Calculated properties

According to DFT (LDA), O6Sr2TiV (P4/mmm, no. 123) has a magnetic moment of 0.05 μB/atom. According to PBEsol+D3, GaIn2P3 (Imm2, no. 44) (+0.8% uniaxial strain along [010]) has a volume of 23.3 Å³/atom. At the DFT-PBE level, wurtzite CSn shows a density of 6.611 g/cm³, a mean distance to the nearest neighbour of 2.199 Å, a lattice constant a of 3.591 Å, a lattice constant c of 5.880 Å and a mean distance from the Sn site to its 4 nearest neighbours of 2.201 Å. At the LAK level, Co2NiTi (P4/mmm, no. 123) (on the lattice of FeCo2Ni) (remark: doubtful) shows a theoretical band gap of 0.00 eV. According to DFT-PBEsol, MnSe (P6_3/mmc, no. 194) (+1.5% biaxial strain in the (10-10) plane, other dimensions held) has a mean distance to the nearest neighbour of 2.623 Å, a shortest distance from Se to its first shell of neighbours of 2.623 Å and a longest distance from Se to its first shell of neighbours of 2.638 Å. According to HSE06@PBE, Ca4OPSb (I4mm, no. 107) (+1.6% biaxial strain in the (001) plane, other dimensions held) has a theoretical smallest direct gap of 2.245 eV. According to WC, BaCaNb2O6 (P4/mmm, no. 123) (remark: doubtful) has a density of states within about 0.2 eV of the Fermi level of 0.245 states/eV per atom. According to DFT-PBE, CaF4Mg (Cmmm, no. 65) has a static dielectric constant of 6.5. At the BLYP level, WO3 (P1) (-2.25% biaxial strain in the (001) plane, other dimensions held) (remark: doubtful) shows an electron effective mass of 3.93 m_e. In the lab, unstrained WO3 (P21/c) shows an electron mass of 0.9 m_e (298 K, approximate value). At the MS2 level, C4HfSi3 (P-4m2, no. 115) shows an electron effective mass of 0.39 m_e. At the DFT-PBEsol level, NbO5Ta (P2/m, no. 10) shows an electron effective mass of 1.32 m_e. At the DFT (r2SCAN) level, AgAu3Pd (P3m1, no. 156) shows a formation energy of 0.10 eV/atom. At the SevenNet-l3i5 (machine-learned potential) level, AlGaIn2O6 (R3, no. 146) shows a lowest optical phonon at the zone centre (negative if imaginary) of 136.6 cm⁻¹. At the GFN1-xTB (tight binding) level, wurtzite InN (P63mc) (+1.5% biaxial strain in the (10-10) plane) shows an energy relative to the unstrained cell of 3.061 meV/atom and a mean in-plane stress, positive in tension of 1.851 GPa. At the DFT (LDA) level, Al2LuO6Ti (P4/mmm, no. 123) (at 6 GPa) shows a density of states within about 0.2 eV of the Fermi level of 0.324 states/eV per atom, a spin polarisation near the Fermi level of 95.07 % and a largest spin moment on one atom of 0.940 μB. According to MACE-MPA-0 (machine-learned potential), O10Sn3Ti2 (P4_2/mnm, no. 136) has a shear modulus (Hill average) of 89.00 GPa, a Young's modulus (Hill average) of 228.7 GPa, an energy relative to the Cmm2 order of -2.283 meV/atom, a Poisson's ratio (Hill average) of 0.285, a longitudinal speed of sound in a polycrystal of 7.176 km/s and a transverse speed of sound in a polycrystal of 3.936 km/s. According to GFN1-xTB (tight binding), a sheet of WMo3S8 (+4.5% uniaxial strain along a shortest lattice vector, other dimensions held) has an electron effective mass of 0.49 m_e. According to DFT-PBE, BiTl (Pm-3m, no. 221) has a theoretical band gap of 0.00 eV. According to DFT (LDA), AlCuO2 (P4mm, no. 99) (on the lattice of CuGaO2) has a density of states within about 0.2 eV of the Fermi level of 0.315 states/eV per atom and a mean Fermi velocity of 5.066 10⁵ m/s. At the EAM (force field) level, L10 NiPt (P4/mmm) shows a volume of 12.6 Å³/atom. According to revPBE, PdSi2Tl2 (P-3m1, no. 164) has a density of states within about 0.2 eV of the Fermi level of 0.340 states/eV per atom. According to DFT-PBEsol, O4TiZr (P-4m2, no. 115) (at 2.5 GPa) (remark: doubtful) has a hole mass (harmonic mean over directions) of 1.528 m_e. At the optB88-vdW level, Zn3S2Te (P3m1) shows a shear modulus (Hill average) of 25.74 GPa, a Young's modulus (Hill average) of 67.96 GPa, an elastic constant C11 of 102.3 GPa, an elastic constant C12 of 42.31 GPa and an elastic constant C13 of 39.84 GPa. At the PET-OMat-S (machine-learned potential) level, InPdSn4Y2 (P4/mmm, no. 123) (+3% uniaxial strain along [110]) shows an energy relative to the unstrained cell of 3.805 meV/atom and a uniaxial stress, positive in tension of 1.593 GPa. At the DFT (r2SCAN) level, Ca2CoCrO5 (Cc, no. 9) shows a largest spin moment on one atom of 2.870 μB. At the PBE+D3(BJ) level, MoS4V (P-6m2, no. 187) (-0.5% biaxial strain in the (0001) plane) shows a density of states within about 0.2 eV of the Fermi level of 0.305 states/eV per atom, a spin polarisation near the Fermi level of -34.10 % and a largest spin moment on one atom of 0.665 μB. According to optB88-vdW, BGa2InN4 (P3m1, no. 156) has a theoretical smallest direct gap of 0.972 eV. According to PET-OMAD-S+D3(BJ) (machine-learned potential), Al4As4In3P3 (R3m, no. 160) (at 3 GPa) has a volume of 22.4 Å³/atom. According to PBE+D3(BJ), Ga3InSSe3 (P3m1, no. 156) (+3% shear strain between [11-20] and [0001]) has a theoretical smallest direct gap of 0.568 eV. According to DFT (r2SCAN), Ag2Cl6Li (P321, no. 150) has a density of states within about 0.2 eV of the Fermi level of 0.523 states/eV per atom. According to GW (G0W0 from LDA), rock-salt BrNa (Fm-3m, no. 225) (+1.2% biaxial strain in the (001) plane) has a theoretical smallest direct gap of 6.435 eV. Experiment gives unstrained BrNa (Fm-3m) a band gap of 7.1 eV. According to DFT-PBEsol, HfO8TiV2 (Cm, no. 8) (+1.2% biaxial strain in the (010) plane) has a density of states within about 0.4 eV of the Fermi level of 0.245 states/eV per atom, a spin polarisation near the Fermi level of 91.27 %, a largest spin moment on one atom of 0.790 μB, an energy relative to the unstrained cell of 2.905 meV/atom and a mean in-plane stress, positive in tension of 3.337 GPa.